{"compound": "Ti₃V", "space_group": "Cmcm", "method": "PBEsol", "density of states N(E) averaged over approximately E_F ± 0.2 eV [states/eV per atom]": 1.233}
{"compound": "GaAl₂N₃", "space_group": "P31m", "method": "DD-r2SCANH", "calculated smallest direct gap [eV]": 5.613, "experiment": "GaAl2N3 (alloy, P63mc): band gap = 4.87 eV (film, optical transmittance and reflectance)"}
{"compound": "Nb4AlGeC2", "space_group": "P-6m2", "method": "HSE06", "calculated energy band gap [eV]": 0.00}
{"compound": "BaPbBO₃Br", "space_group": "P3", "system": "+1.2% (0001) biaxial strain", "method": "PBEsol", "lowest zone-centre optic mode frequency (negative when imaginary) [cm^-1]": 54.08, "mean electronic dielectric constant ε_∞": 3.446, "mean long-wavelength refractive index": 1.856, "birefringence Δn (n_e − n_o)": -0.034}